PET-OMat-S (machine-learned potential) predicts that CsCuI3 in P63/mmc has a V/N of 38.8 A^3/atom. PBEsol gives YScO3 in R3c a V/N of 12.6 A^3/atom. MACE-MPA-0 (machine-learned potential) gives LuInGa2O6 in P-3m1 a V/N of 12.0 A^3/atom. MACE-MPA-0 (machine-learned potential) predicts that CrFeO3 in R-3 (-1.2% [0001] uniaxial strain) has a V/N of 10.5 A^3/atom. MACE-MPA-0 (machine-learned potential) predicts that Fe5Co in P-3m1 has a V/N of 11.8 A^3/atom. PET-OMat-S (machine-learned potential) gives spinel ZnCr2S4 in Fd-3m a V/N of 18.1 A^3/atom. Measurements on it find a volume of 17.72 Å³/atom (diffraction). PBE predicts that LiTlSnSb2 in P-4m2 has a V/N of 35.6 A^3/atom. PBEsol predicts that Ti2TaVSi4 in Pmmm (+1.2% [100] uniaxial strain) has a V/N of 14.1 A^3/atom. rigid-ion Morse (force field) gives TiSnSi2O8 in Pmmm a V/N of 9.8 A^3/atom. MACE-MPA-0 (machine-learned potential) predicts that Ni2AgIn in P-6m2 (+3% (0001) biaxial strain) has a V/N of 17.3 A^3/atom. PBE predicts that LuNi2 Laves phase in Fd-3m (-1.6% [001] uniaxial strain) has a V/N of 14.7 A^3/atom. In the lab, unstrained LuNi2 (Fd-3m) shows a volume of 14.81 Å³/atom (diffraction). SevenNet-0 (machine-learned potential) predicts that GaLuO3 in R-3 has a V/N of 11.8 A^3/atom.